Simulation summary

crystal, space group, method, remark, formation energy [eV/atom], expt.
Pd₃PtIn₄, "Pm, monoclinic", r²SCAN+SOC, doubtful: it includes the strain energy of another functional's geometry, -0.55, -
magnesium metaborate (MgB₂O₄), "Cccm, orthorhombic", PBEsol+D3(BJ), doubtful: it includes the strain energy of another functional's geometry, -2.52, -
L12 TiPd3, Pm-3m, MACE-MPA-0 (machine-learned potential), -, -0.64, "TiPd3 (P63/mmc): formation enthalpy -260 kJ/mol (powder, direct synthesis calorimetry)"
BiAlSb2S6, R3m, PET-OMAD-S+D3(BJ) (machine-learned potential), -, -0.57, -